First-principles data

ZrIrP (F-43m)
functional: DFT (PBEsol)
G_VRH: 61.68 GPa
Young's modulus E in the Hill approximation: 166.4 GPa
elastic modulus C11: 253.0 GPa
elastic modulus C12: 149.3 GPa
elastic modulus C44: 69.25 GPa

NiPtTa₆ (Pm3̄)
functional: MACE-MPA-0 (machine-learned potential)
G_VRH: 96.17 GPa
Young's modulus E in the Hill approximation: 252.7 GPa
maximum zone-centre vibrational frequency of the computational cell: 125.9 cm⁻¹
Ta₃Pt–Ta₃Ni mixing energy (Pm3̄n endmembers as reference): 12.55 meV atom⁻¹
Poisson's ratio from the Hill-averaged bulk and shear moduli: 0.314
polycrystalline longitudinal sound velocity: 4.600 km/s

Zn3CdS2Se2 (Cm)
functional: Stillinger-Weber (force field)
G_VRH: 34.95 GPa
Young's modulus E in the Hill approximation: 90.48 GPa
maximum zone-centre vibrational frequency of the computational cell: 435.6 cm⁻¹
Cd₂SSe–Zn₂SSe mixing energy (Cm endmembers as reference): 12.80 meV atom⁻¹
Poisson's ratio from the Hill-averaged bulk and shear moduli: 0.294
polycrystalline longitudinal sound velocity: 4.959 km/s

AsPb₄Sb₃Sr₂ (Cm)
functional: PET-OMAD-S (machine-learned potential)
G_VRH: 16.32 GPa
Young's modulus E in the Hill approximation: 41.94 GPa
Poisson's ratio from the Hill-averaged bulk and shear moduli: 0.285
polycrystalline longitudinal sound velocity: 2.724 km/s
transverse wave speed cT in a polycrystalline solid: 1.493 km/s
θD^el: 154.9 K

Ba2CaMgN8 (C2)
functional: PET-OMat-S (machine-learned potential)
G_VRH: 17.35 GPa
Young's modulus E in the Hill approximation: 45.72 GPa
maximum zone-centre vibrational frequency of the computational cell: 1565 cm⁻¹
Poisson's ratio from the Hill-averaged bulk and shear moduli: 0.318
polycrystalline longitudinal sound velocity: 4.153 km/s
transverse wave speed cT in a polycrystalline solid: 2.146 km/s

MoRh2Zn (I4/mmm)
functional: PET-OMAD-S (machine-learned potential)
G_VRH: 93.27 GPa
Young's modulus E in the Hill approximation: 247.4 GPa
elastic modulus C11: 312.6 GPa
elastic modulus C12: 196.0 GPa
elastic modulus C13: 195.0 GPa
elastic modulus C33: 337.1 GPa

Br₆InRbSn (P312)
functional: MACE-MPA-0 (machine-learned potential)
G_VRH: 3.88 GPa
Young's modulus E in the Hill approximation: 10.35 GPa
elastic modulus C11: 22.06 GPa
elastic modulus C12: 14.34 GPa
elastic modulus C13: 7.16 GPa
elastic modulus C33: 8.77 GPa

Au₂CdGeS₃Te (Cm)
functional: PET-OMat-S (machine-learned potential)
G_VRH: 8.88 GPa
Young's modulus E in the Hill approximation: 23.78 GPa
maximum zone-centre vibrational frequency of the computational cell: 347.4 cm⁻¹
Poisson's ratio from the Hill-averaged bulk and shear moduli: 0.340
polycrystalline longitudinal sound velocity: 2.392 km/s
transverse wave speed cT in a polycrystalline solid: 1.179 km/s

Al₅TaTi₂ (I4/mmm)
functional: PET-OMAD-S (machine-learned potential)
G_VRH: 70.51 GPa
Young's modulus E in the Hill approximation: 176.4 GPa
elastic modulus C11: 180.5 GPa
elastic modulus C12: 86.14 GPa
elastic modulus C13: 84.48 GPa
elastic modulus C33: 193.0 GPa

CsSeTeY (R3m)
functional: PET-MAD-S 1.6 (machine-learned potential)
G_VRH: 19.68 GPa
Young's modulus E in the Hill approximation: 49.00 GPa
elastic modulus C11: 57.77 GPa
elastic modulus C12: 18.12 GPa
elastic modulus C13: 19.29 GPa
elastic modulus C33: 59.56 GPa

hafnium orthosilicate (I4₁/amd)
functional: DFT (PBEsol)
G_VRH: 111.0 GPa
Young's modulus E in the Hill approximation: 287.8 GPa
elastic modulus C11: 441.3 GPa
elastic modulus C12: 73.41 GPa
elastic modulus C13: 152.9 GPa
elastic modulus C33: 491.9 GPa
lab value: Young's modulus 297 GPa (powder, nanoindentation)

indium(III) arsenate (Cmcm)
functional: MACE-MPA-0 (machine-learned potential)
G_VRH: 40.51 GPa
Young's modulus E in the Hill approximation: 102.2 GPa
Poisson's ratio from the Hill-averaged bulk and shear moduli: 0.261
polycrystalline longitudinal sound velocity: 4.990 km/s
transverse wave speed cT in a polycrystalline solid: 2.836 km/s
θD^el: 390.0 K

N₃ScZr₂ (P3̄m1)
functional: PET-MAD-S 1.6 (machine-learned potential)
G_VRH: 148.6 GPa
Young's modulus E in the Hill approximation: 360.6 GPa
elastic modulus C11: 398.1 GPa
elastic modulus C12: 107.1 GPa
elastic modulus C13: 125.0 GPa
elastic modulus C33: 379.4 GPa

CsH₅K₄ (C2/m)
functional: MACE-MPA-0 (machine-learned potential)
G_VRH: 10.70 GPa
Young's modulus E in the Hill approximation: 27.22 GPa
Poisson's ratio from the Hill-averaged bulk and shear moduli: 0.272
polycrystalline longitudinal sound velocity: 4.122 km/s
transverse wave speed cT in a polycrystalline solid: 2.308 km/s
θD^el: 264.0 K

AsKP₂Zn₄ (P4/mmm)
functional: DFT (PBEsol)
G_VRH: 18.38 GPa
Young's modulus E in the Hill approximation: 47.93 GPa
elastic modulus C11: 113.5 GPa
elastic modulus C12: 13.28 GPa
elastic modulus C13: 17.87 GPa

AlAs₅Ga₂In₂ (Cm)
functional: DFT (PBEsol)
G_VRH: 34.65 GPa
Young's modulus E in the Hill approximation: 87.98 GPa
maximum zone-centre vibrational frequency of the computational cell: 347.2 cm⁻¹
Al₃Ga₂As₅–In₃Ga₂As₅ mixing energy (Imm2 endmembers as reference): 2.394 meV atom⁻¹
Poisson's ratio from the Hill-averaged bulk and shear moduli: 0.270
empirically estimated Vickers hardness: 5.232 GPa

Al₃NP₂ (P6₃mc)
functional: PET-MAD-S 1.6 (machine-learned potential)
G_VRH: 54.79 GPa
Young's modulus E in the Hill approximation: 138.5 GPa
elastic modulus C11: 158.3 GPa
elastic modulus C12: 56.51 GPa
elastic modulus C13: 59.11 GPa
elastic modulus C33: 226.7 GPa

Nb₂NiRuSn₂ (I4̄2d)
functional: MACE-MPA-0 (machine-learned potential)
G_VRH: 64.79 GPa
Young's modulus E in the Hill approximation: 173.2 GPa
elastic modulus C11: 263.6 GPa
elastic modulus C12: 132.8 GPa
elastic modulus C13: 132.2 GPa
elastic modulus C33: 264.1 GPa

AlGaIn₂N₃Sb (Pm)
functional: PET-OMat-S (machine-learned potential)
G_VRH: 39.18 GPa
Young's modulus E in the Hill approximation: 102.7 GPa
maximum zone-centre vibrational frequency of the computational cell: 705.7 cm⁻¹
In₂Ga₂N₃Sb–In₂Al₂N₃Sb mixing energy (Pm endmembers as reference): 12.82 meV atom⁻¹
Poisson's ratio from the Hill-averaged bulk and shear moduli: 0.311
polycrystalline longitudinal sound velocity: 4.937 km/s

CuSnBi (F-43m)
functional: DFT (PBEsol)
G_VRH: 13.42 GPa
Young's modulus E in the Hill approximation: 37.85 GPa
elastic modulus C11: 122.6 GPa
elastic modulus C12: 44.13 GPa
elastic modulus C44: 5.23 GPa
Poisson's ratio from the Hill-averaged bulk and shear moduli: 0.410

As₄In₅Sb (I4̄m2)
functional: PET-OMAD-S (machine-learned potential)
G_VRH: 23.22 GPa
Young's modulus E in the Hill approximation: 60.18 GPa
elastic modulus C11: 85.16 GPa
elastic modulus C12: 22.68 GPa
elastic modulus C13: 39.62 GPa
elastic modulus C33: 68.64 GPa

Ge₂Ru₃Sc₃Si (P6̄2m)
functional: MACE-MPA-0 (machine-learned potential)
G_VRH: 75.63 GPa
Young's modulus E in the Hill approximation: 194.6 GPa
elastic modulus C11: 271.7 GPa
elastic modulus C12: 112.3 GPa
elastic modulus C13: 113.6 GPa
elastic modulus C33: 176.8 GPa

CdO₈S₂Sr (R3̄)
functional: DFT (PBEsol)
G_VRH: 28.32 GPa
Young's modulus E in the Hill approximation: 73.58 GPa
elastic modulus C11: 107.8 GPa
elastic modulus C12: 51.04 GPa
elastic modulus C13: 43.23 GPa

BaMnOS (P2₁/m)
functional: DFT (PBEsol)
G_VRH: 36.02 GPa
Young's modulus E in the Hill approximation: 91.18 GPa
maximum zone-centre vibrational frequency of the computational cell: 626.2 cm⁻¹
Poisson's ratio from the Hill-averaged bulk and shear moduli: 0.266
polycrystalline longitudinal sound velocity: 4.632 km/s
transverse wave speed cT in a polycrystalline solid: 2.617 km/s

magnesium peroxide (Pa3̄)
functional: r2SCAN meta-GGA
G_VRH: 95.33 GPa
Young's modulus E in the Hill approximation: 235.0 GPa
elastic modulus C11: 275.2 GPa
elastic modulus C12: 82.12 GPa
elastic modulus C44: 94.53 GPa

AsIn₃P₃Sb (Amm2)
functional: HSE06 hybrid DFT
G_VRH: 27.75 GPa
Young's modulus E in the Hill approximation: 69.93 GPa
Poisson's ratio from the Hill-averaged bulk and shear moduli: 0.260
polycrystalline longitudinal sound velocity: 4.091 km/s
transverse wave speed cT in a polycrystalline solid: 2.329 km/s
θD^el: 261.1 K

Br₅NiRb₂ (I4mm)
functional: r2SCAN meta-GGA
G_VRH: 5.60 GPa
Young's modulus E in the Hill approximation: 14.74 GPa
elastic modulus C11: 20.24 GPa
elastic modulus C12: 9.28 GPa
elastic modulus C13: 10.96 GPa
elastic modulus C33: 16.69 GPa

HgZn5Te6 (C222)
functional: PET-MAD-S 1.6 (machine-learned potential)
G_VRH: 21.44 GPa
Young's modulus E in the Hill approximation: 55.61 GPa
Poisson's ratio from the Hill-averaged bulk and shear moduli: 0.297
polycrystalline longitudinal sound velocity: 3.502 km/s
transverse wave speed cT in a polycrystalline solid: 1.883 km/s
θD^el: 202.4 K

AsGa₃InSb₃ (Pm)
functional: MACE-MPA-0+D3(BJ) (machine-learned potential)
G_VRH: 26.02 GPa
Young's modulus E in the Hill approximation: 67.39 GPa
maximum zone-centre vibrational frequency of the computational cell: 241.9 cm⁻¹
InGa₃Sb₄–InGa₃As₄ mixing energy (Pm endmembers as reference): -4.264 meV atom⁻¹
Poisson's ratio from the Hill-averaged bulk and shear moduli: 0.295
empirically estimated Vickers hardness: 3.928 GPa

Br₄ORbV (C2)
functional: PET-OMat-S (machine-learned potential)
remark: doubtful: it relaxed to a cell whose proportions differ from the given one's by over 8%
G_VRH: 4.15 GPa
Young's modulus E in the Hill approximation: 9.53 GPa
Poisson's ratio from the Hill-averaged bulk and shear moduli: 0.150
polycrystalline longitudinal sound velocity: 1.765 km/s
transverse wave speed cT in a polycrystalline solid: 1.133 km/s
θD^el: 113.6 K

MgHg3O4 (P-43m)
functional: GAM
remark: doubtful: the cell is unstable against strain in DFT
G_VRH: 20.00 GPa
Young's modulus E in the Hill approximation: 55.43 GPa
elastic modulus C11: 94.86 GPa
elastic modulus C12: 73.87 GPa
elastic modulus C44: 30.75 GPa
Poisson's ratio from the Hill-averaged bulk and shear moduli: 0.386

Cs2CdCl2Br2 (I4/mmm)
functional: SOGGA
G_VRH: 7.00 GPa
Young's modulus E in the Hill approximation: 18.62 GPa
elastic modulus C11: 37.46 GPa
elastic modulus C12: 10.01 GPa
elastic modulus C13: 9.62 GPa